{"compound": "rutile GeO2", "system": "(100) plane strained biaxially by +2%", "method": "MACE-MPA-0 (machine-learned potential)", "mean atomic volume [A^3/atom]": 9.9, "lab value": "unstrained GeO2 (P42/mnm): volume = 9.26 Å³/atom (diffraction)"}